DFT results

Calculations on PbCdSe2 (R-3m) with PBE (remark: doubtful) yield an ε∞ (isotropic average) of 15.47 and a zero-frequency electronic refractive index (directional average) of 3.933.
With PBE, we obtain for body-centered tetragonal zinc(II) oxide an atomic volume of 13.0 A^3/atom. Experiment gives ZnO (P63mc) a volume of 11.90 Å³/atom (298 K, diffraction).
With PBEsol, we obtain for stannic oxide (SnO2) (P6_422) a theoretical lowest direct bandgap of 2.070 eV. In the lab, SnO2 (P42/mnm) shows a band gap of 3.6 eV (300 K, optical).
With PET-OMat-S (machine-learned potential), we obtain for CoCu2Sn (P-6m2) (remark: not the ground state) an atomic volume of 16.3 A^3/atom.
With PBE, we obtain for PbTiO2Te (P4/mmm) a theoretical density of 7.259 g/cm3, a mean nearest-neighbour distance of 2.377 angstrom, a unit-cell edge length a of 4.118 angstrom, a c lattice constant of 5.593 angstrom and a mean distance between the tellurium site and the 6 closest atoms of 2.874 angstrom.
With PBEsol, we obtain for CoTi2O4 (Fd-3m) (remark: doubtful) a ΔHf of -2.40 eV per atom.
Calculations on VSnS4 (P3m1) with LDA (remark: doubtful: it includes the strain energy of another functional's geometry) yield a ΔHf of -0.67 eV per atom.
Calculations on GST124 (GeSb2Te4) (I-4m2) with rev-vdW-DF2 yield a ΔHf of 0.00 eV per atom. As measured, GeSb2Te4 (layered tetradymite-like, R-3m) has a formation enthalpy of -79.14 kJ/mol (298 K, silver-saturated, extrapolated from 455-505 K, EMF of galvanic cells).
With PET-MAD-S 1.6 (machine-learned potential), we obtain for MoSi2-type Hf2Cu (I4/mmm) (+2.4% uniaxial strain along [001]) a lowest zone-centre optic mode frequency (negative when imaginary) of 123.2 cm-1.
With GFN1-xTB (tight binding), we obtain for SiGe7 (P-43m) a lowest zone-centre optic mode frequency (negative when imaginary) of 60.96 cm-1.
With GLLB-SC, we obtain for Ba2SrSn3O9 (P4/mmm) (biaxially strained by -3% in the (001) plane) a theoretical lowest direct bandgap of 4.245 eV.
Calculations on AuIn2 (Fm-3m) with r2SCAN yield an incompressibility of 69 GPa.